Calculated properties

With DFT-HSE06, we obtain for Cs2Pd2PtSe4 [Fmmm] (+1.5% biaxial strain in the (010) plane) a calculated energy band gap of 1.84 eV. Calculations on Zr2PSe2 [C2/m] with HSE12s yield a calculated energy band gap of 0.00 eV. With HSEsol, we obtain for CrFe4Ni [F-43m] a calculated energy band gap of 0.00 eV. Calculations on Ti2RhSi2 [P4/mbm] with r2SCAN+D3(BJ)-ATM yield a calculated energy band gap of 0.00 eV. With DFT-PBEsol, we obtain for BaYSb [P4/nmm] a calculated energy band gap of 0.00 eV. With HISS, we obtain for Li3Ga3SSe5 [Cm] a calculated energy band gap of 0.00 eV. With DFT-HSE06, we obtain for LN-type zinc metatitanate (+1.6% uniaxial strain along [1-100]) a calculated energy band gap of 4.53 eV. Measurements on unstrained ZnTiO3 (R-3) find a band gap of 3.1 eV. Calculations on Sc2InC [R-3m] with HISS yield a calculated energy band gap of 0.00 eV. Calculations on Nb4Ni [Fmmm] with vdW-DF2 yield a calculated energy band gap of 0.00 eV. With DFT-HSE06, we obtain for chalcostibite CuSbS2 [Pnma] a calculated energy band gap of 1.61 eV. When it is measured, the band gap is 1.5 eV (direct, p-type). With GW (G0W0 from r2SCAN), we obtain for AgAuS [P21/m] a calculated energy band gap of 1.22 eV. With DFT-HSE06, we obtain for PbZn5S4Te2 [Cm] (on the lattice of HgZn5S4Te2) a calculated energy band gap of 2.04 eV. With DFT-HSE06, we obtain for Mg2Y2Cu2As3P [Cm] a calculated energy band gap of 0.85 eV. With DFT-HSE06, we obtain for Ta4Au [I4/m] (-1% biaxial strain in the (110) plane) a calculated energy band gap of 0.00 eV. With DFT-HSE06, we obtain for Ti2NbMg [P4/mmm] (on the lattice of Ti2NbIn) a calculated energy band gap of 0.00 eV. Calculations on B2NP [R3m] (+1.5% biaxial strain in the (10-10) plane) with DFT-HSE06 yield a calculated energy band gap of 0.87 eV. With WC, we obtain for WSn [P6/mmm] a calculated energy band gap of 0.00 eV. With PBE0, we obtain for AlS (aluminium monosulfide) [R-3m] a calculated energy band gap of 2.84 eV. With revTPSS, we obtain for La4AuAl [P4/mmm] a calculated energy band gap of 0.00 eV. With r2SCAN50, we obtain for In2AsPSe6Te2 [P1] a calculated energy band gap of 3.31 eV. With MS-PBEl, we obtain for 211 MAX phase Ta2AlC (-3% biaxial strain in the (11-20) plane) a calculated energy band gap of 0.00 eV. As measured, unstrained Ta2AlC (211 MAX phase, P63/mmc) has a band gap of 0 eV (a metal, no gap). With HISS, we obtain for AlTaO4 [Cmmm] a calculated energy band gap of 4.41 eV. With DFT-PBEsol, we obtain for MgCd2SeTe2 [Imm2] a calculated energy band gap of 0.95 eV. With AM05, we obtain for VCoGe [P63/mmc] (-2.4% biaxial strain in the (0001) plane, other dimensions held) a calculated energy band gap of 0.00 eV. With DFT-HSE06, we obtain for GdLaN2 [R-3m] (remark: doubtful) a calculated energy band gap of 0.56 eV. Calculations on MgPb5SSe5 [P2/m] (+3% biaxial strain in the (001) plane) with DFT-HSE06 yield a calculated energy band gap of 0.74 eV. Calculations on GeNb3C3Sn [Pmm2] (+1% biaxial strain in the (001) plane) with DFT-HSE06 yield a calculated energy band gap of 0.00 eV. Calculations on TiMo5Al2C4 [P3m1] (on the lattice of TiNb5Al2C4) with DFT-HSE06 yield a calculated energy band gap of 0.00 eV. Calculations on MoCl6 [R-3] (at 8 GPa) with B1WC yield a calculated energy band gap of 1.38 eV. With DD-r2SCANH, we obtain for TiSi3C4 [P-4m2] a calculated energy band gap of 1.92 eV. Calculations on AuInO2 [R-3m] with DFT-HSE06 yield a calculated energy band gap of 1.08 eV. Calculations on Cu3AsS4 [Pmn21] (-0.5% biaxial strain in the (100) plane) with DFT-HSE06 (remark: doubtful: the result may owe much to the strain of another method's geometry) yield a calculated energy band gap of 0.99 eV. Experimentally, unstrained Cu3AsS4 (Pmn21) has a band gap of 1.24 eV.